Crystal, Symmetry, System, Method, Remark, Result, experimental value
CdMnSeTe, R3m, spins ferromagnetic, PBE, -, conduction-band effective mass 0.06 m_e, -
Zn4S3O, Cm, -1.2% biaxial strain in the (010) plane, PBEsol+D3, -, average volume per atom 17 Å³ per atom, -
smithsonite (ZnCO3), R-3c, -0.8% biaxial strain in the (0001) plane, r2SCAN, -, hole effective mass m_h* harmonically averaged over directions 1.680 m_e; strain energy per atom 1.134 meV atom⁻¹; mean biaxial stress (tension positive) -2.458 GPa, -
MnFePd3Co3, P2/m, -, LDA, -, average DOS within approximately ±0.2 eV of the Fermi level 1.091 states/eV per atom; spin polarization near E_F -35.88 %; maximum local spin moment 3.168 Bohr magnetons, -
Cd2OSe, R-3m, -, PBEsol, -, average DOS within approximately ±0.2 eV of the Fermi level 0.169 states/eV per atom; ⟨v_F⟩ 3.538 10⁵ m/s, -
Zr5Sn3Se, P6_3/mcm, -, PBEsol, -, average DOS within approximately ±0.4 eV of the Fermi level 0.473 states/eV per atom, -
ordered Ga0.75Al0.25As, Amm2, -, r2SCAN, -, hole effective mass m_h* harmonically averaged over directions 0.122 m_e, -
ordered Rb0.5Li0.5TaO3, Pmm2, -, PBEsol, -, average volume per atom 13 Å³ per atom, -
monoclinic WO3, P21/c, -, PBEsol, -, average volume per atom 14 Å³ per atom, volume = 13.24 Å³/atom (diffraction)
NaSn2As2, R-3m, -0.75% biaxial strain in the (0001) plane, PET-OMAD-S (machine-learned potential), -, average volume per atom 25 Å³ per atom, unstrained NaSn2As2 (R-3m): volume = 25.55 Å³/atom (diffraction)
GeZn2O3, Cm, -, RPBE, doubtful, hole effective mass m_h* harmonically averaged over directions 2.453 m_e, -
Zn2Al5, C2/m, -1.5% biaxial strain in the (001) plane, PBE, doubtful, strain energy per atom 2.105 meV atom⁻¹, -